First-principles data

At the GGA-PBE level, a thin film exposing the (001) face of Co (about 12 Å thick, with Fe for the outermost Co) shows a magnetization M of 2.0 μB per atom.

According to GGA-PBEsol, the tetragonal YVO₄(110) surface (I4₁/amd, No. 141) (10.1 Å film) has a theoretical minimum direct band gap of 2.733 eV. When bulk YVO4 (I41/amd) is measured, the band gap is 3.78 eV (optical absorption).